{"compound": "Tc5Si3", "space_group": "I4/mcm", "method": "r2SCAN", "bulk modulus [GPa]": 282}
{"compound": "CaHoCd4", "space_group": "P6/mmm", "method": "r2SCAN", "formation energy [eV/atom]": -0.38}
{"compound": "YPdSn", "space_group": "Pnma", "method": "r2SCAN+rVV10", "density [g/cm³]": 7.98, "energy above competing phases [meV/atom]": -54, "cohesive energy [eV/atom]": 5.10, "states at Fermi level [per eV per atom]": 0.42}
{"compound": "CaYMg6", "space_group": "Amm2", "method": "r2SCAN", "mean energy of a set of vacancies [eV]": 1.17}
{"compound": "TiRhSi", "space_group": "Pnma", "system": "(013) surface", "method": "r2SCAN", "work function [eV]": 4.37}
{"compound": "Rb3GaO3", "space_group": "C2/m", "method": "an optimally tuned hybrid (PBE-based)", "tuned share of exact exchange at short range [%]": 26.6, "spread of the Wannier function that it's tuned on [Å²]": 1.88}
{"compound": "Ga7BN8", "space_group": "Cm", "system": "Zn on Ga's site", "method": "the study of a defect (r2SCAN, against HSE06's band edges)", "defect's formation energy in mid-gap, under the growth that favours it [eV]": 1.19}
{"compound": "tetragonal zircon bismuth vanadate", "space_group": "I4_1/amd", "method": "r2SCAN+rVV10, without spin-orbit coupling, averaged at 300 K, over all directions", "mean hole mass [mₑ]": 0.84}
{"compound": "Sc3MgAl", "space_group": "Cmcm", "method": "r2SCAN", "elongation of the equilibrium shape": 1, "flatness of the equilibrium shape": 1.01, "share of the equilibrium shape on its main form of face [%]": 37, "mean surface energy of the equilibrium shape [J/m²]": 1.31, "formation energy of a 5 nm particle [eV per atom]": -0.005, "sphericity of the equilibrium shape": 0.95}
{"compound": "cubic zinc telluride", "method": "HSE06 with spin-orbit coupling where it matters, at 300 K", "density-of-states mass of the holes in HSE06 [mₑ]": 0.73}
{"compound": "Ag20Au15Sn", "space_group": "Pmm2", "method": "r2SCAN", "formation energy [eV/atom]": -0.06}
{"compound": "(NO2)8BiSb7F48", "space_group": "Immm", "method": "HSE06", "theoretical band gap with spin-orbit coupling [eV]": 5.30}
{"compound": "Zr2Ir6B", "space_group": "Fm-3m", "system": "(331) surface", "method": "r2SCAN", "surface energy [J/m2]": 2.90}
{"compound": "ordered Mg0.25Hg0.75S", "space_group": "P-43m", "method": "r2SCAN+rVV10", "density [g/cm³]": 6.32, "energy above competing phases [meV/atom]": 54, "cohesive energy [eV/atom]": 2.60}
{"compound": "cesium tellurate", "space_group": "Pnma", "method": "r2SCAN+rVV10", "formation energy [eV/atom]": -1.58}
{"compound": "U2Co3Si", "space_group": "P63/mmc", "method": "r2SCAN", "shear modulus [GPa]": 85, "Young's modulus [GPa]": 220}
{"compound": "Cd2SnSiP4", "space_group": "I-4", "system": "Ge on P's site", "method": "r2SCAN, against HSE06's band edges", "defect's donor level, below the conduction-band bottom [eV]": 1.74, "defect's acceptor level, above the valence-band top [eV]": 0.81, "defect's deepest level, from the nearer band edge [eV]": 0.81}
{"compound": "CeMgN2", "space_group": "R-3m", "method": "r2SCAN", "density [g/cm³]": 5.86, "energy above competing phases [meV/atom]": 54, "cohesive energy [eV/atom]": 5.08}
{"compound": "Sr2Ca4N3Cl3", "space_group": "P-3m1", "method": "HSE06", "theoretical band gap [eV]": 3.21}
{"compound": "ordered ZnTe0.5Se0.5", "space_group": "I-42d", "method": "HSE06+D3", "formation energy [eV/atom]": -0.67}
{"compound": "ZnIn2GeN4", "space_group": "Pc", "system": "(010) surface", "method": "r2SCAN", "semilocal ionisation energy [eV]": 5.36, "semilocal electron affinity [eV]": 4.54}
{"compound": "WMn3B4", "space_group": "Pm", "method": "r2SCAN", "shear modulus [GPa]": 188, "Young's modulus [GPa]": 453}
{"compound": "ScHf4N5", "space_group": "R-3m", "system": "F(i)", "method": "PBEsol", "binding energy of one added F atom [eV]": 0.31, "volume that one added F atom takes up [Å³]": 11.2, "change of the cell's net moment with one F atom added [μB]": 0.00}
{"compound": "Mn2FeCr3O8", "space_group": "R-3m", "system": "neutral O vacancy", "method": "r2SCAN+U", "change of the net moment by a vacancy [μB]": 0.00}
{"compound": "BaCaSb3", "space_group": "Pnna", "system": "(301) surface", "method": "r2SCAN+rVV10", "surface energy [J/m2]": 0.48}
{"compound": "Ti3Co2", "space_group": "P4/mmm", "system": "spin-restricted", "method": "r2SCAN", "volume [Å³/atom]": 13.7}
{"compound": "Co3Ta4Se12", "space_group": "P-1", "method": "r2SCAN+rVV10", "barrier to sliding [meV/Å²]": 3.47, "barrier to sliding, at the harder gap if there are two [meV/Å²]": 3.47}
{"compound": "Cu2CdSiS4", "space_group": "I-42m", "measured": "Cu2CdSiS4 (Pmn21): volume = 19.24 Å³/atom (diffraction)", "method": "r2SCAN", "volume [Å³/atom]": 19.1}
{"compound": "AlTi2V2N3", "space_group": "P63/mmc", "method": "LDA", "repulsion by spin fluctuations μₛ": 0.64}
{"compound": "Ag2CuSbSe4", "space_group": "I-42m", "method": "a learned potential, on slabs that it relaxed and DFT didn't", "mean surface energy of the equilibrium shape, from slabs that a learned potential relaxed and DFT didn't [J/m²]": 0.37, "share of the equilibrium shape on its main form of face, from slabs that a learned potential relaxed and DFT didn't [%]": 66, "flatness of the equilibrium shape, from slabs that a learned potential relaxed and DFT didn't": 1, "elongation of the equilibrium shape, from slabs that a learned potential relaxed and DFT didn't": 1.04, "sphericity of the equilibrium shape, from slabs that a learned potential relaxed and DFT didn't": 0.918}
{"compound": "Ba10Bi4O3", "space_group": "I4/mmm", "method": "r2SCAN+rVV10", "elongation of the equilibrium shape": 1, "flatness of the equilibrium shape": 1.11, "share of the equilibrium shape on its main form of face [%]": 27, "mean surface energy of the equilibrium shape [J/m²]": 0.509, "formation energy of a 5 nm particle [eV per atom]": -1.598, "sphericity of the equilibrium shape": 0.93}
{"compound": "Ac5Te7", "space_group": "C2/m", "method": "r2SCAN+rVV10", "magnetic moment [μB/atom]": 0.00}